cubic vanadium gallium nitride (V$_{3}$Ga$_{2}$N) (space group P4$_{1}$32) was studied in r2SCAN+rVV10, quasi-harmonic to first order, where its mean linear thermal expansion coefficient at 300 K from r2SCAN equals 8.5 ppm/K, its mean linear CTE (300–1000 K, r2SCAN) equals 9.7 ppm/K, its thermodynamic Gruneisen parameter γ$_{th}$ at T = 300 K from the r2SCAN meta-GGA equals 1.78 and its constant-volume thermal pressure coefficient at 300 K from the r2SCAN functional equals 5.45 MPa/K.
Within r2SCAN+U, orthorhombic manganese gallium fluoride (MnGa$_{2}$F$_{6}$) (space group Imma) is found to have a ρ of 3.55 g/cm3 and an E$_{compound}$ − E$_{competing}$ phases of 97 meV per atom.
Within r2SCAN meta-GGA, the (001) surface of Er2Zr3Sn4 (space group P21/c) is found to have a surface energy of 1.44 J m⁻².
A Sb atom occupying a Te lattice site (Sb$_{Te}$) in cubic cadmium zinc telluride (Cd$_{7}$ZnTe$_{8}$) (space group F$\bar{4}$3m) was studied in the study of a defect (r2SCAN+rVV10, against HSE06's band edges), where its E$_{form}$ (mid-gap Fermi level, growth conditions favoring the defect) equals 0.54 eV.
The (103) surface of tetragonal magnesium germanium arsenide (MgGeAs$_{2}$) (space group I$\bar{4}$2d) was studied in r2SCAN meta-GGA, where its surface energy equals 0.75 J m⁻².
tetragonal yttrium copper silicide (YCu$_{4}$Si$_{2}$) (space group P4$_{2}$/mnm) was studied in r2SCAN meta-GGA, where its ΔH$_{f}$ equals -0.40 eV per atom.
tetragonal calcium titanium oxide (Ca$_{2}$TiO$_{4}$) (space group P4$_{1}$22) was studied in HSE06 hybrid DFT, where its V/N equals 13.5 Å³/atom.
orthorhombic intermetallic La$_{5}$Sn$_{2}$Bi$_{2}$ (space group Cmce) was studied in r2SCAN meta-GGA, where its ΔH$_{f}$ equals -1.07 eV per atom.
orthorhombic intermetallic Y$_{3}$Pt$_{2}$Zn$_{3}$(170) (space group Cmcm) was studied in r2SCAN meta-GGA, where its work function Φ equals 3.27 eV.
orthorhombic intermetallic MnFeCo$_{6}$ (space group Amm2) was studied in r2SCAN meta-GGA, where its elongation of the Wulff shape equals 1.02, its degree of flatness of the equilibrium particle shape equals 1, its Wulff-shape surface energy Σγ_hkl A$_{hkl}$/ΣA_hkl equals 2.518 J m⁻², its nanoparticle formation energy (size 5 nm) equals 0.117 eV per atom and its Wulff crystal sphericity equals 0.96.
Within r2SCAN meta-GGA, a neutral vacant O site (Va$_{O}$) in orthorhombic titanium ruthenium oxide (Ti$_{3}$RuO$_{8}$) (space group Immm) is found to have a change in net magnetic moment per vacancy of 0.12 μ_B.
Within r2SCAN meta-GGA, Co2AlSi2 (space group P-3m1) is found to have a ρ of 5.56 g/cm3, an E$_{compound}$ − E$_{competing}$ phases of 31 meV per atom, a cohesive energy (E$_{coh}$) of 4.92 eV per atom and a density of states at the Fermi level of 0.28 per eV per atom.
Within r2SCAN+rVV10, LaMg3Sb3 (space group R-3) is found to have a compression modulus of 43 GPa.
Within G0W0@r2SCAN (with r2SCAN's spin-orbit coupling added), tetragonal magnesium gallium telluride (MgGa$_{2}$Te$_{4}$) (space group I$\bar{4}$) is found to have a calculated G0W0+SOC direct band gap of 2.52 eV and a calculated ΔE$_{g}$ (direct minus fundamental, SOC-corrected G0W0) of 0.20 eV.
orthorhombic dysprosium chromium germanide (DyCr$_{6}$Ge$_{6}$) (space group Amm2) was studied in r2SCAN meta-GGA, where its V/N equals 15.8 Å³/atom.
Within HSE06 hybrid DFT, trigonal CaGe$_{4}$O$_{9}$ (space group P321) is found to have a net magnetic moment μ of 0.00 Bohr magnetons per atom.
The (100) surface of tetragonal strontium zirconium oxide (Sr$_{3}$Zr$_{2}$O$_{7}$) (space group I4/mmm) was studied in r2SCAN+rVV10, where its surface energy equals 1.22 J m⁻².
Within r2SCAN+U, triclinic Ca$_{4}$Mn$_{3}$SbO$_{12}$ (space group P$\bar{1}$) is found to have a compression modulus of 176 GPa.
Within r2SCAN+rVV10, monoclinic silver lead copper telluride (AgPbCuTe$_{3}$) (space group P2$_{1}$/m) is found to have a compression modulus of 41 GPa.
Within HSEsol, triclinic Cs$_{4}$Sc$_{4}$SbP$_{7}$S$_{28}$ (space group P1) is found to have a V/N of 26.6 Å³/atom.
Within r2SCAN meta-GGA, C1b MnCoSb is found to have a G-modulus of 61 GPa and a modulus of elasticity in tension of 153 GPa.
trigonal vanadium carbide (V$_{6}$C$_{5}$) (space group P3$_{1}$12) was studied in DFT (PBEsol), where its net magnetic moment μ equals 0.00 Bohr magnetons per atom.
orthorhombic potassium scandium antimonide (K$_{3}$ScSb$_{2}$) (space group Ibam) was studied in r2SCAN+rVV10, where its ΔH$_{f}$ equals -0.77 eV per atom.
FeCrTeO6 (space group P-421m) was studied in r2SCAN+U, where its ρ equals 5.76 g/cm3 and its E$_{compound}$ − E$_{competing}$ phases equals 1 meV per atom.
Within the study of a defect (r2SCAN+rVV10, against HSE06's band edges, with one trapped carrier's self-interaction removed), an Ag atom occupying a Zn lattice site (Ag$_{Zn}$) in rhombohedral cadmium zinc telluride (Cd$_{4}$ZnTe$_{5}$) (space group R3m) is found to have an E$_{form}$ (mid-gap Fermi level, growth conditions favoring the defect) of -0.05 eV.
Within r2SCAN+U, tetragonal potassium tetrafluorobromate(III) (KBrF$_{4}$) (space group I4/mcm) is found to have a V/N of 17.5 Å³/atom. Measurements on it find a volume of 17.61 Å³/atom (diffraction).
Within r2SCAN meta-GGA, W2O5 (space group P2/m) is found to have a ρ of 8.23 g/cm3, an E$_{compound}$ − E$_{competing}$ phases of 19 meV per atom, a cohesive energy (E$_{coh}$) of 6.53 eV per atom and a density of states at the Fermi level of 0.18 per eV per atom.
Sr2HfS4 (space group Pbca) was studied in r2SCAN meta-GGA, where its calculated E$_{g}$ equals 1.89 eV.
Within DFT (PBEsol), the (011) surface of orthorhombic zirconium gallium carbide (Zr$_{3}$GaC) (space group Cmcm) is found to have a work function Φ of 3.61 eV.
Within r2SCAN+rVV10, HfCl4 (space group P2/c) is found to have a ρ of 3.97 g/cm3, an E$_{compound}$ − E$_{competing}$ phases of -508 meV per atom and a cohesive energy (E$_{coh}$) of 4.56 eV per atom. Experimentally, it has a density of 3.9 g/cm³ and a cohesive energy of 4.33 eV per atom (heats of formation).
Within r2SCAN0, Sr23Hf4RuO32 (space group Cmmm) is found to have a V/N of 16.8 Å³/atom.
orthorhombic Th$_{5}$AsS$_{4}$(010) (space group Immm) was studied in r2SCAN meta-GGA, where its surface energy equals 0.85 J m⁻².